At the DFT (PBEsol) level, Hf5 Se4 in I4/m shows a volume of 20.5 Å³/atom.
According to HISS, Co7Ni5 in Pmm2 (+1% uniaxial strain along [001]) (remark: doubtful) has a volume of 12.1 Å³/atom.
At the DFT (r2SCAN) level, lanthanum orthotantalate (LaTaO₄) in Cmc2₁ shows a volume of 13.7 Å³/atom. When it is measured, the volume is 13.72 Å³/atom (diffraction).
According to PET-OMat-S (machine-learned potential), Mn3 S3 Se2 Sn2 in R3m has a volume of 27.7 Å³/atom.
At the DFT (r2SCAN) level, Cd1 Hg2 Te3 in P3̄m1 shows a volume of 28.3 Å³/atom.
At the OFR2 level, indium monoantimonide (InSb) in Cmcm shows a volume of 27.7 Å³/atom. In experiments on InSb (F-43m), the volume is 33.85 Å³/atom (diffraction).
At the DFT (PBEsol) level, iron platinum (FePt) in Pmma shows a volume of 13.3 Å³/atom. In the lab, FePt (P4/mmm) shows a volume of 13.80 Å³/atom (diffraction).
At the rev-vdW-DF2 level, BaSrHfS4 in I4mm shows a volume of 26.7 Å³/atom.
At the DFT (r2SCAN) level, Ca1 Li2 Sn2 Y1 in P3̄m1 shows a volume of 24.4 Å³/atom.
According to DFT (PBEsol), Mg1 Pb4 S4 Se4 Sn2 Zn1 in Pm (at 2 GPa) has a volume of 23.5 Å³/atom.
According to DFT-LDA, C18H10F6 in P-1 (at 2 GPa) has a volume of 8.4 Å³/atom. As measured, C18H10F6 (P-1) at ambient pressure has a volume of 10.45 Å³/atom (183 K, diffraction).
At the r²SCAN+D3(BJ) level, germanium monophosphide (GeP) in R3̄m shows a volume of 21.6 Å³/atom. Measurements on GeP (C2/m) find a volume of 20.75 Å³/atom (90 K, diffraction).
At the MACE-MPA-0 (machine-learned potential) level, Ga1 Lu2 Ni1 in P4/mmm shows a volume of 19.8 Å³/atom.
At the DFT (r2SCAN) level, Al2 Ga4 N5 Sb1 in Cm shows a volume of 13.6 Å³/atom.
According to HSE06+D3, F1 Ga1 S1 in P3m1 (at 1 GPa) has a volume of 18.9 Å³/atom.
According to r²SCAN+D3(BJ), C6H8As2O4 in P21/c has a volume of 10.8 Å³/atom.
According to DFT (r2SCAN), Al4 Co3 in I4/mmm (+1.5% biaxial strain in the (001) plane) (remark: doubtful) has a volume of 12.7 Å³/atom.
According to DFT (PBEsol), Cd1 Pb1 S6 Sn4 in P2/m (at 8 GPa) has a volume of 21.1 Å³/atom.
According to DFT (PBEsol), Mn4 Mo1 Ti1 in F4̄3m has a volume of 12.1 Å³/atom.
According to r²SCAN+D3(BJ), C₁₆H₁₀ZnN₄S₄ in C2 has a volume of 12.0 Å³/atom.
According to DFT (PBEsol), Ge2 Nb2 Si1 Ti3 Zr1 in Amm2 (-1.2% biaxial strain in the (010) plane) has a volume of 16.1 Å³/atom.
According to r²SCAN+SOC, La3 Mg1 N1 in Pmmm has a volume of 28.2 Å³/atom.
At the DFT (PBEsol) level, Co2 Fe1 Ni9 in P4/mmm (at 2 GPa) shows a volume of 10.4 Å³/atom.
At the rev-vdW-DF2 level, S2 Sb6 Te7 in C2/m shows a volume of 31.0 Å³/atom.